Computed values

Compound, Space group, Theory, Result, expt.
Cu2HfO3, P21/c, r²SCAN, computed least direct gap 1.00 eV, -
CsCl-type SrTe, Pm-3m, HSE, computed least direct gap 1.06 eV, SrTe (Fm-3m): smallest direct gap 3.6 eV (optical spectroscopy)
ZnS₂, P6₃/mmc, HSE, computed least direct gap 1.05 eV, -
CuMgV2O6, Amm2, r2SCAN+U, computed least direct gap 0.44 eV, -
CdTe, -, HSE06+D3, computed least direct gap 1.70 eV; computed band gap with spin-orbit coupling 1.39 eV; density 5.96 g/cm³; energy above competing phases -250 meV/atom, "band gap 1.56 eV (0 K), band gap 1.56 eV (zincblende, 300 K), density 5.86 g/cm³ (300 K)"
BiBO₃, R3m, HSE, computed least direct gap 4.76 eV, -
Al₂CaKF₉, C222₁, HSE, computed least direct gap 9.75 eV, -
FeAgF₅, C2/m, HSE, computed least direct gap 3.10 eV; density 4.14 g/cm³; energy above competing phases 3 meV/atom, -
Cs2CuGaI6, Imm2, HSE, computed least direct gap 1.83 eV, -
BaTh2O2N2, R-3m, HSE, computed least direct gap 2.14 eV, -
Ba2WS5, Pnma, r2SCAN+rVV10, computed least direct gap 0.89 eV, -
tetragonal zircon BiVO4, I41/amd, r²SCAN, computed least direct gap 2.86 eV, -
VZr₂SrN₅, P2₁/c, r2SCAN+rVV10, computed least direct gap 2.22 eV, -
MnNH·NH₃, P2₁/c, HSE, computed least direct gap 2.75 eV, -
InNiO₃, R3, HSE, computed least direct gap 2.24 eV; density 6.96 g/cm³, -
TiRhInO₅, P2₁/c, r²SCAN, computed least direct gap 1.68 eV, -